DFT results

As measured, SrTiO3 (cubic perovskite, Pm-3m) has a highest zone-centre phonon of 546.1 cm⁻¹ (single crystal, 300 K, FTIR reflectivity).
Q: What does DFT (PBE) give for STO (P4mm) (remark: without LO-TO splitting)?
A: The highest optical phonon frequency at Γ is 544 1/cm.

Task: estimate the CHGNet 0.3.0 (machine-learned potential) result for BaCrSb₂ (I4/mmm) (at 1.5 GPa).
Answer: volume per atom 29.2 Å³ per atom

Q: What does Stillinger-Weber (force field) give for Zn₈S₇Se (P3m1) (+3% uniaxial strain along [0001], other dimensions held)?
A: The strain energy per atom is 6.083 meV per atom and the σ (uniaxial, tension positive) is 3.156 GPa.

Q: What does HSE06@PBE give for YIn2AlO6 (R3) (-0.8% uniaxial strain along [0001])?
A: The calculated band-gap energy is 3.89 eV.

Q: What does GFN1-xTB (tight binding) give for TiMoS₄ (P6̄m2) (remark: doubtful: it relaxed to a cell whose proportions differ from the given one's by over 8%; without LO-TO splitting)?
A: The highest optical phonon frequency at Γ is 394 1/cm.

Q: What does r2SCAN meta-GGA give for KO₃Br (R3m)?
A: The calculated band-gap energy is 4.06 eV.

Task: estimate the PET-OMat-S (machine-learned potential) result for CoNiGeSi (Pmm2) (remark: doubtful: it relaxed to a cell whose proportions differ from the given one's by over 8%).
Answer: volume per atom 12.3 Å³ per atom

Task: estimate the SevenNet-0 (machine-learned potential) result for AlV₃O₆ (R3).
Answer: incompressibility 181 GPa

Q: What does DFT (PBEsol) give for YHF₂ (P4/mmm)?
A: The frequency of the lowest Γ-point optical mode (negative values denote imaginary frequencies) is 78.10 1/cm, the ε∞ (isotropic average) is 2.377, the polarization-averaged long-wavelength refractive index is 1.542 and the ne − no is 0.188.

Q: What does PET-MAD-S 1.6 (machine-learned potential) give for In₄NPAs₂ (R3m)?
A: The frequency of the lowest Γ-point optical mode (negative values denote imaginary frequencies) is 35.20 1/cm.

Q: What does DFT (PBE) give for TaNbN2 (P-3m1)?
A: The formation energy from the elements is -0.95 eV/atom.

Q: What does MACE-MPA-0 (machine-learned potential) give for Ti3CN2 (Immm) (+2.4% biaxial strain in the (010) plane, other dimensions held)?
A: The strain energy per atom is 22.63 meV per atom and the direction-averaged in-plane stress σip (positive for tension) is 14.47 GPa.